DFT results

Task: estimate the PBEsol result for CrAu4 (I4/m) (spins alternating (101) planes).
Answer: N(E) within ~0.4 eV of EF 0.506 states/eV per atom and largest atomic spin magnetic moment 4.085 μ_B
When CrAu4 (Au4X structure, I4/m) is measured, the ordered moment is 3.2 μB (for Cr, literature magnetic measurement).

Q: What does PBEsol give for VS2 (Pa-3) (-1% biaxial strain in the (001) plane) (remark: doubtful)?
A: The N(E) within ~0.4 eV of EF is 0.919 states/eV per atom and the electron spin polarization in an energy window around EF is 52.13 %.

Q: What does PW91 give for NbWTa2Se8 (P3m1) (at 6 GPa)?
A: The N(E) within ~0.4 eV of EF is 0.524 states/eV per atom.

Q: What does rev-vdW-DF2 give for Pb3Ta3C4Ge2 (P3m1)?
A: The N(E) within ~0.4 eV of EF is 0.452 states/eV per atom.